ZnO (No. 216) by PBEsol+U => atomic volume 12 Å³/atom; vs measured: ZnO (P63mc): volume 11.90 Å³/atom (293 K, diffraction)
Mn2PCl (P-6m2) by PBE => atomic volume 17 Å³/atom
TiSi<sub>3</sub>C<sub>4</sub> (No. 156) by PBEsol => atomic volume 11 Å³/atom
Hf<sub>5</sub>CN<sub>4</sub> (No. 166), +1% axial strain in the [0001] direction by PBEsol => atomic volume 12 Å³/atom
Bi<sub>2</sub>Mg<sub>2</sub>Ba (No. 164) by PBE+D3(BJ) => atomic volume 33 Å³/atom; vs measured: volume 33.63 Å³/atom (diffraction)
TiSiC2 (P63mc) by PET-MAD-S 1.6 (machine-learned potential) => atomic volume 12 Å³/atom
Ga<sub>4</sub>C (No. 215), at 4 gigapascals by LDA => atomic volume 14 Å³/atom
rhombohedral ordered GaAl0.5In0.5O3 (R3, No. 146), under 2 GPa by PBEsol => atomic volume 10 Å³/atom
AlB2N2P (Cm) by PET-MAD-S 1.6+D3(BJ) (machine-learned potential) => atomic volume 13 Å³/atom
HgCd<sub>5</sub>S<sub>5</sub>Se (No. 156), at 0.5 gigapascals by MACE-MPA-0 (machine-learned potential) => atomic volume 27 Å³/atom
wurtzite GaN (No. 186), (0001) biaxial strain, ε = +1% by Tersoff (force field) => atomic volume 12 Å³/atom; vs measured: unstrained GaN (P63mc): volume 11.52 Å³/atom (diffraction)
beta-Ge<sub>3</sub>N<sub>4</sub> (No. 176) by MACE-MPA-0+D3(BJ) (machine-learned potential) => atomic volume 12 Å³/atom
RbPbI2Br (Pmmm), at 4 GPa by PET-MAD-S 1.6 (machine-learned potential) => atomic volume 38 Å³/atom
zinc-blende GaSb (No. 216), (110) biaxial strain, ε = +2.4% by revPBE => atomic volume 32 Å³/atom
Pt (Fm-3m) by EAM (force field) => atomic volume 15 Å³/atom; vs measured: volume 15.09 Å³/atom (diffraction)
ordered Ge<sub>0.9</sub>Sn<sub>0.1</sub> (No. 44) by PET-OMat-S (machine-learned potential) => atomic volume 25 Å³/atom